{"formula": "2H-ZnSe", "case": "(0001) biaxial strain, ε = -0.75%", "observed": "unstrained ZnSe (wurtzite, P63mc): band gap = 2.8 eV (0 K, direct)", "xc": "HSE06@PBE", "calculated smallest valence-to-conduction band gap at the same k-point [eV]": 2.417}
{"formula": "ordered GeZr0.5Ti0.5O3", "sg": "Amm2", "xc": "r²SCAN", "harmonic mean of the directional hole effective masses [m₀]": 0.776}
{"formula": "Lu3Mn3Ga2Si", "sg": "P-6", "case": "no spin", "xc": "PW91", "DOS near E_F (about ±0.4 eV) [states/eV per atom]": 1.180}
{"formula": "ZrPtS2Se2", "case": "two-dimensional crystal", "xc": "r²SCAN", "remark": "doubtful", "E_vac − E_VBM [eV]": 5.9}
{"formula": "rhombohedral BaTiO3", "case": "(0001) biaxial strain, ε = +1%", "observed": "unstrained BaTiO3 (R3m): highest zone-centre phonon = 522 cm⁻¹ (single crystal, Raman scattering)", "xc": "PBE", "remark": "without LO-TO splitting", "highest-frequency Γ mode without LO–TO splitting [cm⁻¹]": 541}
{"formula": "B2 CuSc", "sg": "Pm-3m", "observed": "volume = 17.26 Å³/atom (diffraction)", "xc": "PET-OMAD-S (machine-learned potential)", "atomic volume [Å³ per atom]": 17}
{"formula": "4H-Ge", "sg": "P63/mmc", "observed": "Ge (Fd-3m): Knoop hardness = 7.65 GPa, longitudinal speed of sound = 5.18 km/s (293 K); Ge (cubic, Fd-3m): Poisson's ratio = 0.278, transverse speed of sound = 3.207 km/s (0 K); Ge (diamond, Fd-3m): Debye temperature = 378 K", "xc": "PET-OMat-S (machine-learned potential)", "elastic stiffness coefficient c44 [GPa]": 35.81, "Poisson's ratio (Voigt–Reuss–Hill average)": 0.197, "theoretical Vickers hardness (H_v, empirical model) [GPa]": 6.216, "polycrystalline longitudinal elastic wave velocity v_l [km s⁻¹]": 4.655, "shear sound speed (polycrystalline) [km s⁻¹]": 2.860, "Debye temperature from elastic constants [K]": 325.9}
{"formula": "ordered MoS0.5Se1.5", "sg": "P-3m1", "case": "P-3m1 configuration, 20% heteroatomic pairs", "xc": "PBE+D3(BJ)", "atomic volume [Å³ per atom]": 19}
{"formula": "K2Mg5Sn3", "sg": "I4/mmm", "xc": "rSCAN", "remark": "doubtful", "DOS near E_F (about ±0.2 eV) [states/eV per atom]": 0.204}
{"formula": "matlockite PbFCl", "case": "under 6 GPa pressure", "xc": "GLLB-SC", "conduction-band effective mass [m₀]": 0.43}
{"formula": "monoclinic InSe", "case": "(010) biaxial strain, ε = +2.25%", "xc": "PBE+D3(BJ)", "ΔE vs. the undeformed cell [meV atom⁻¹]": 6.656, "mean in-plane normal stress in the tension-positive convention [GPa]": 1.783}
{"formula": "Ba2YTaF12", "sg": "C222", "case": "-2% uniaxial strain along [010]", "xc": "AM05", "remark": "doubtful", "harmonic mean of the directional hole effective masses [m₀]": 6.341}